Computed values

According to GGA-PBEsol, CGe7 (P3m1) (-0.8% biaxial strain parallel to (0001)) has a volume of 20 Å3/atom. According to r²SCAN, CNNbV (R3m) (-0.8% biaxial strain parallel to (0001)) has a volume of 10 Å3/atom. According to EAM (force field), Co4FeNi (P3m1) (-0.5% biaxial strain parallel to (0001)) has a volume of 11 Å3/atom. At the DFT-LDA level, kagome FeGe shows a volume of 13 Å3/atom. Measurements on FeGe (P213) find a volume of 12.89 Å³/atom (diffraction). At the GGA-PBEsol level, Ba4O12SnZr3 (P4/mmm) (-2% biaxial strain parallel to (001)) shows a volume of 14 Å3/atom. According to GGA-PBEsol, Ba2TaOsO6 (P4/mmm) has a volume of 13 Å3/atom. At the PBE+D3(BJ) level, Hf3S4Se2 (P-3m1) (P-3m1 ordered phase, 33% dissimilar pairs) shows a volume of 22 Å3/atom. At the PET-OMat-S (machine-learned potential) level, delta3-MoN (+0.8% biaxial strain parallel to (0001)) shows a volume of 10 Å3/atom. As measured, unstrained MoN (P63mc) has a volume of 10.01 Å³/atom (diffraction). According to DFT-LDA, GeO4Pb3 (Cm) has a volume of 17 Å3/atom. At the GGA-PBEsol level, CGe4Si4Zr (Cm) shows a volume of 19 Å3/atom. According to PBE+D3(BJ), NbReS2Te2 (Pm) has a volume of 21 Å3/atom. At the PET-OMat-S (machine-learned potential) level, ordered CoGe1.75Si0.25 (C2) (uniaxial strain ε = -0.75% along [100]) shows a volume of 14 Å3/atom. At the GGA-PBE level, YScInN3 (I4mm) (-3% biaxial strain in the (100) plane) shows a volume of 13 Å3/atom. According to GGA-PBE, In2GaSb3 (Cc) (+1% biaxial strain in the (010) plane) has a volume of 35 Å3/atom. According to PET-MAD-S 1.6 (machine-learned potential), Cu4BN2Cl (P4/mmm) has a volume of 12 Å3/atom. According to GGA-PBE, Ti3Zn (Pm-3m) has a volume of 16 Å3/atom. At the GGA-PBE level, Ca2O6SnZr (Fm-3m) shows a volume of 14 Å3/atom. At the optB88-vdW level, HgPbTe2 (R-3m) (at a pressure of 1 GPa) shows a volume of 32 Å3/atom. According to CHGNet 0.3.0+D3(BJ) (machine-learned potential), LaSb5O12 (R-3m) (-2.4% biaxial strain in the (0001) plane) has a volume of 14 Å3/atom. Measurements on unstrained LaSb5O12 (R-3m) find a volume of 13.96 Å³/atom (293 K, diffraction). At the DFT-LDA level, β-SnTe shows a volume of 31 Å3/atom. As measured, it has a volume of 31.45 Å³/atom (diffraction). According to GGA-PBE, ζ′-Au5Sn has a volume of 19 Å3/atom. As measured, it has a volume of 17.88 Å³/atom (diffraction). According to GGA-PBEsol, Al3GaAs4 (P-43m) has a volume of 23 Å3/atom. At the PET-OMat-S (machine-learned potential) level, CoNiAl2 (Pm) shows a volume of 12 Å3/atom. According to GGA-PBE, La4NiO8Pd (C2/m) (at a pressure of 3 GPa) (remark: not the ground state) has a volume of 14 Å3/atom.